Calculations on ordered PtSb0.5As0.5 [P-6m2, no. 187] (-1% biaxial strain parallel to (0001)) with DFT (PBEsol) yield a volume of 19.0 Å³ per atom.
Calculations on BaSrZr2O6 [Amm2] (+3% biaxial strain in the (010) plane) with PET-OMat-S (machine-learned potential) yield a volume of 15.5 Å³ per atom.
Calculations on Y2PN [P4/mmm, no. 123] with DFT (r2SCAN) yield a volume of 19.0 Å³ per atom.
With SevenNet-l3i5 (machine-learned potential), we obtain for Ba2PbSnO6 [P4/mmm] (+0.5% biaxial strain in the (001) plane) a volume of 15.7 Å³ per atom.
With PET-OMat-S (machine-learned potential), we obtain for SrAu5 [P6/mmm, no. 191] a volume of 21.9 Å³ per atom. As measured, SrAu5 (P6/mmm) has a volume of 21.10 Å³/atom (diffraction).
With DFT (PBEsol), we obtain for L12 Fe3Ga a volume of 11.8 Å³ per atom. Experiment gives it a volume of 12.45 Å³/atom (diffraction).
With PET-OMat-S (machine-learned potential), we obtain for Ta7Fe6 [R-3m] a volume of 14.6 Å³ per atom.
With DFT (PBE), we obtain for BiSe [Fm-3m] a volume of 29.2 Å³ per atom. Experimentally, it has a volume of 26.87 Å³/atom (diffraction).
Calculations on WGeSi [Cmcm, no. 63] with DFT-LDA yield a volume of 14.0 Å³ per atom.
With DFT (PBE), we obtain for Ni3Cu3Sn2 [Pm, no. 6] (+3% biaxial strain parallel to (001)) a volume of 14.1 Å³ per atom.
Calculations on In3GaSe3S [P3m1] (-3% biaxial strain in the (0001) plane) with DFT-LDA yield a volume of 25.4 Å³ per atom.
With DFT (PBE), we obtain for CoNiGeSi [Pm, no. 6] (-0.8% uniaxial deformation along [100]) a volume of 12.7 Å³ per atom.